Computed values

ordered Mg0.25Cd0.75Se0.25Te0.75 (space group No. 38)
functional: r²SCAN
bulk modulus K: 42 GPa

zinc blende HgSe, -1% axial strain in the [111] direction
functional: Stillinger-Weber (force field)
remark: without LO-TO splitting
top zone-centre optical mode: 217 cm⁻¹
experiment: unstrained HgSe (F-43m): highest zone-centre phonon = 133 cm⁻¹ (90 K, Raman scattering)

Ag2Ni3As (space group R-3m)
functional: optB88-vdW
E_form: -0.01 eV atom⁻¹

Pd8Au2AlIn (space group P-1)
functional: MACE-MPA-0 (machine-learned potential)
bulk modulus K: 144 GPa